Computed values

crystal	space group	system	functional	remark	result	expt.
C4Hf2NbV	C2/m	-	PBEsol	without LO-TO splitting	top optical phonon 721 cm-1	-
Br4F2Rb2V (101)	I4/mmm	11.6 Å slab	PBEsol+SOC	-	largest spin moment on one atom 0.956 μB; largest orbital moment on one atom, in size 0.061 μB	-
AlAsGaN (100)	Pmn2_1	8.7 Å slab	r2SCAN+D4	-	electron affinity 3.74 eV	-
Pt2Se8SnV	C2/m	-	rVV10	-	lattice constant a 13.18 Å; lattice constant b 7.678 Å; lattice constant c 5.455 Å; density 7.170 g/cm³; mean distance to the nearest neighbour 2.580 Å; β of the conventional cell 90.51 °	-
layered LiO2Rh	R-3m	neutral Rh-on-Li antisite defect (RhLi), 28 atoms/cell	HSE06	-	calculated widest gap near the Fermi level 2.017 eV; calculated gap between filled and empty levels 2.017 eV; net spin moment of the cell 2 μB; largest spin moment on one atom 1.466 μB	-
Al5Ni4Ru (110)	P4/mmm	8.3 Å slab	r2SCAN+rVV10	-	work function 4.88 eV	-
Nb2Te	P4/nmm	-	rVV10	-	density of states within about 0.4 eV of the Fermi level 0.720 states/eV per atom	-
Cd3Se2Te2Zn	Amm2	neutral missing Zn atom (VZn), 32-site supercell, all Δμ = 0 relative to the elemental phases	r²SCAN	-	defect formation energy 2.80 eV	-
Ag2Ba3	R-3	Li dopant on an Ag site (LiAg), substitution level 1/12	r²SCAN	-	density of states within about 0.4 eV of the Fermi level 1.010 states/eV per atom	-
BaS (barium sulfide)	F-43m	-	HSE06	-	volume 43.2 Å³/atom	BaS (Fm-3m): volume = 32.58 Å³/atom (diffraction)
AsBaHMg (101)	P4/nmm	11.9 Å slab	BEEF-vdW	-	surface energy 0.68 J/m2	-
OSZn2 (110)	I-42d	8.7 Å slab	r2SCAN+rVV10	-	calculated band gap 2.10 eV	ZnO0.5S0.5 (alloy): band gap = 2.6 eV (films by pulsed laser deposition and ALD)
Al6CoSi2	P31m	Ge dopant on a Si site (GeSi), substitution level 1/12	r²SCAN	-	lattice constant a 6.561 Å; lattice constant c 3.656 Å; mean distance from the doped site to its 9 nearest neighbours 2.715 Å; change in volume per atom 0.337 %	-
ordered InP0.875As0.125	Pmmm	Ru dopant on an In site (RuIn) (site 1 of 4), substitution level 1/16	MACE-MPA-0 (machine-learned potential)	-	substitution energy -0.30 eV	-
CuGa2PtSr	Cmme	-	BEEF-vdW	-	density of states within about 0.4 eV of the Fermi level 0.464 states/eV per atom	-
B2La5N4O2	P-1	S dopant on an O site (SO), substitution level 1/4	HSE06	-	substitution energy 1.89 eV	-